Calculated properties

Ca2Au2STeF2 (P4mm) by HSE12s => calculated direct band gap 1.062 eV
C5H4O3 (P21/c), under 8 GPa pressure by HSE06+D3 => calculated direct band gap 4.256 eV, mh* (harmonic average over directions) 2.861 mₑ
Ba2 Lu2 O5 (C2/m) by vdW-DF2 => calculated direct band gap 3.279 eV
Br6 Ga1 Y1 (Fm-3m) by AM05 => calculated direct band gap 0.594 eV
ordered Ga0.375Al0.625P0.125As0.875 (Pm), +0.8% axial strain in the [001] direction by hybrid DFT (HSE06) => calculated direct band gap 1.923 eV, strain energy per atom 0.562 meV/atom, uniaxial stress (+ tensile, − compressive) 1.338 GPa
Cl5 H1 Si2 (P21/c) by DD-RSH-CAM => calculated direct band gap 8.530 eV
Ge1 Hf1 N8 Si4 (Pm) by GLLB-SC => calculated direct band gap 5.018 eV
Br1 H2 La1 (R-3m) by HSE06+D3 => calculated direct band gap 3.549 eV
ordered Mg2Zn0.5Hg0.5As2 (P3m1), -4.5% axial strain in the [0001] direction by TPSS => calculated direct band gap 0.479 eV
ordered Ba0.5Ca0.5AgAs (P-3m1), +1.5% axial strain in the [11-20] direction by r2SCAN0 => calculated direct band gap 1.348 eV
BaSrAg2Au2Sn2Se8 (P2) by hybrid DFT (HSE06) => calculated direct band gap 1.228 eV
orthorhombic CaZrO3 (Pnma), -1.6% axial strain in the [010] direction by hybrid DFT (HSE06) => calculated direct band gap 5.551 eV, optical transition energy (median) 10.04 eV
coronene (C24H12), under 1 GPa pressure by HSE06+D3(BJ) => calculated direct band gap 3.100 eV; vs observed: C24H12 (P21/c): optical gap 2.8 eV (film, 100 nm, electron energy-loss spectroscopy)
CdAs2 (I4122), +1.6% biaxial strain in the (100) plane by DFT (r2SCAN) => calculated direct band gap 1.092 eV
F4 Tl2 Zn1 (I4/mmm) by DFT (r2SCAN) => calculated direct band gap 4.024 eV
O12 Sc6 Te1 (R-3), under 12 GPa pressure by hybrid DFT (HSE06) => calculated direct band gap 5.884 eV, optical transition energy (median) 10.83 eV
Ba1 O4 Tl2 (Cmcm) by DFT-PBEsol (remark: doubtful: the gap is so narrow that the bands may be crossed or inverted) => calculated direct band gap 0.353 eV
Br6 Ti1 Zn1 (R-3) by DFT (r2SCAN) => calculated direct band gap 1.550 eV
C7H7IO4 (P-1) by PBEsol+D3 => calculated direct band gap 2.378 eV
ordered PbS0.25Se0.25Te0.5 (C2/m) by DFT-PBEsol => calculated direct band gap 0.433 eV
Ag2 Ca1 S1 Se3 Ti1 (P1) by hybrid DFT (HSE06) => calculated direct band gap 1.416 eV
Br3 O1 P1 (Pmn21) by HSE06+D3 => calculated direct band gap 4.824 eV
Se (C2221), +0.5% axial strain in the [100] direction by GW (G0W0 from PBE) => calculated direct band gap 1.946 eV; vs observed: unstrained Se (P3221): smallest direct gap 1.95 eV (at an unstated temperature)
F2 O9 Pb2 Ti4 (C2/m), biaxial ε∥ = +2%, (010) plane by DFT (LDA) => calculated direct band gap 2.562 eV
CaGa2Se2Te2 (Cccm), +3.6% biaxial strain in the (001) plane, other dimensions held by B3LYP => calculated direct band gap 2.231 eV
Ba2 Cd1 N2 (I4/mmm), +1% axial strain in the [110] direction by HSE06@PBE => calculated direct band gap 1.192 eV
Ca1 H6 Ru1 Sr1 (F-43m) by DFT-PBEsol => calculated direct band gap 2.275 eV
RuIn3 (P42/mnm) by revTPSS => calculated direct band gap 0.591 eV
Bi1 Nb2 O10 Ta1 (Cm), under 8 GPa pressure by HSE06@PBE => calculated direct band gap 3.126 eV
Br14 C20 N4 (P-1), under 3 GPa pressure by HSE06+D3(BJ) => calculated direct band gap 1.847 eV
Ga1 Li3 N2 (Ia-3) by hybrid DFT (HSE06) => calculated direct band gap 3.762 eV, mh* (harmonic average over directions) 0.684 mₑ; vs observed: optical gap 4.15 eV (Li3AlN2 type, 298 K, optical absorbance and photoacoustic)
A-type Lu2O3 (P-3m1) by DFT-PBEsol => calculated direct band gap 3.764 eV; vs observed: Lu2O3 (cubic, Ia-3): band gap 5.8 eV